Within r2SCAN+rVV10, Na₃ErI₆ (C2) is found to have a compression modulus of 13 GPa.
CaLaPt₂P₂ (P3̄m1) was studied in r2SCAN, for the best-conducting or the mean polarisation (remark: above a zero of ε1 at 2.15 eV that is too damped to count), where its first plasmon energy Ep (best-conducting or mean polarisation) equals 14.58 eV.
AuGe (P63/mmc) was studied in DFT (r2SCAN), where its calculated density equals 11.40 g/cm^3, its energy above the convex hull of competing phases equals 116 meV/atom, its cohesive energy Ec equals 3.54 eV/atom and its density of states at the Fermi level equals 0.32 per eV per atom.
In experiments on BaZn2(PO4)2 (P21/c), the volume is 14.78 Å³/atom (diffraction). Within hybrid DFT (HSE06), BaZn₂(PO₄)₂ (P2₁/c) is found to have a cell volume per atom of 14.9 Å^3/atom.
Hf₂TlC MAX phase was studied in the Boltzmann equation for a metal (on r2SCAN's electron-phonon coupling, with PBEsol's spin-orbit correction), where its r2SCAN electron mean free path at 300 K, including any spin-orbit correction equals 17.5 nm, its intrinsic (phonon-limited) resistivity ρ at 300 K equals 13.02 μΩ cm, its line resistivity at 8 nm linewidth and 300 K (square cross-section, r2SCAN with any spin-orbit coupling correction) equals 19.9 μΩ cm, its τ_Drude (300 K, r2SCAN, SOC-corrected where applicable) equals 23.3 fs, its maximum-to-minimum directional resistivity ratio from r2SCAN with any spin-orbit coupling correction equals 8.51 and its phonon-limited resistivity at 300 K along the most conductive direction (r2SCAN, with any spin-orbit correction) equals 9.19 μΩ cm.
Sc₂SiTe (I4₁/amd) (temperature: 300, grain: 20) was studied in Boltzmann equation in the hybrid HSE06 (remark: without scattering by electrons; metallic, and in good metals electrons carry most of the heat; the lattice part leaves out scattering by electrons, so may be too high), where its average κL at 300 K (HSE06, BTE) equals 10.66 W/mK, its κL along the lowest-κ direction at 300 K (HSE06, BTE) equals 6.57 W/mK, its κL,max/κL,min at 300 K (HSE06, BTE) equals 1.93 and its isotropically averaged κph for 20 nm grains at 300 K at the HSE06 level equals 3.83 W/mK.
BaSr₂O₃ (P3̄m1) was studied in r2SCANh, of the electrons alone, at long wavelengths, where its double refraction equals 0.002 and its RI equals 1.879.
Within DFT (r2SCAN), the (21̄1̄2) surface plane of BaSiTeO₆ (P312) is found to have a valence band maximum below the vacuum level of 6.36 eV.
YbBr₂ (Pnnm) was studied in hybrid DFT (HSE06), where its computed energy band gap equals 3.14 eV.
Within a model fitted to full electron-phonon transport (PBEsol, on bands fitted to HSE06's), BaHoAgSe₃ (Cmcm) is found to have a peak directionally averaged thermoelectric power factor for holes, predicted by a model fit to full matrix elements of 3.7 μW/(cm K²).
Within DFT (r2SCAN), chalcopyrite BeSiAs2 (I-42d) is found to have a r2SCAN Boltzmann-transport lattice thermal conductivity κl along the best-conducting direction at 300 K of 124.73 W/mK and a r2SCAN gain in phonon thermal conductivity at 300 K with all elements monoisotopic of 1.0 %.
K₂Zn₃SiAs₄ (C222) was studied in DD-RSH-CAM with spin-orbit coupling, where its computed energy band gap equals 1.18 eV.